DFT results

V in P63/mmc by r²SCAN → cell volume per atom 14 A^3/atom; vs observed: V (Im-3m): volume 13.89 Å³/atom (diffraction)
Sr2NiCuSb2 in P-6m2 by r2SCAN+rVV10 → cell volume per atom 25 A^3/atom
In2GaAlS6 in C2/c by r²SCAN → cell volume per atom 23 A^3/atom
C12H30Cl2N2NiO6 in P-1 by r2SCAN+rVV10 → cell volume per atom 8 A^3/atom
Pd6PtIn in C2/m by r²SCAN → cell volume per atom 15 A^3/atom
Li2HgNiF6 in P21/c by r2SCAN+U → cell volume per atom 11 A^3/atom
Mg3TaIr4 in P4/mmm by r²SCAN → cell volume per atom 15 A^3/atom
BaCaAsI in R3m by r2SCAN+rVV10 → cell volume per atom 36 A^3/atom
V2Ir3Ga in P4/mmm by r²SCAN → cell volume per atom 14 A^3/atom
U3O8 in Ama2 by r2SCAN+U → cell volume per atom 15 A^3/atom; vs observed: U3O8 (C222): volume 15.08 Å³/atom (diffraction)
Ca6VO8 in I4/mmm by r2SCAN+U → cell volume per atom 14 A^3/atom
KNpSnBr6 in P-31c by r2SCAN+U → cell volume per atom 39 A^3/atom
ordered BaPd2In1.5Ga0.5 in P-4m2 by r²SCAN → cell volume per atom 24 A^3/atom
C7H15NO5 in P21 by r2SCAN+rVV10 → cell volume per atom 7 A^3/atom
Mg2Pt2Al3 in C2/m by r²SCAN → cell volume per atom 17 A^3/atom
FrCoTiOF5 in Imma by r2SCAN+U → cell volume per atom 16 A^3/atom
Hf2NbIr in P4/mmm by r²SCAN → cell volume per atom 19 A^3/atom
SrBi in P63/mmc by r2SCAN+rVV10 → cell volume per atom 39 A^3/atom
eta-carbide W3Ni3C by r²SCAN → cell volume per atom 12 A^3/atom
FrCo3O6 in C2/m by r2SCAN+U → cell volume per atom 15 A^3/atom
Sr2C2I in P-1 by r2SCAN+rVV10 → cell volume per atom 26 A^3/atom
Ba2CrS3 in Pnma by r2SCAN+rVV10 → cell volume per atom 27 A^3/atom
Rb2SmAcSe4 in P2/m by r2SCAN+rVV10 → cell volume per atom 34 A^3/atom
La4Ru2Cu in Cm by r²SCAN → cell volume per atom 27 A^3/atom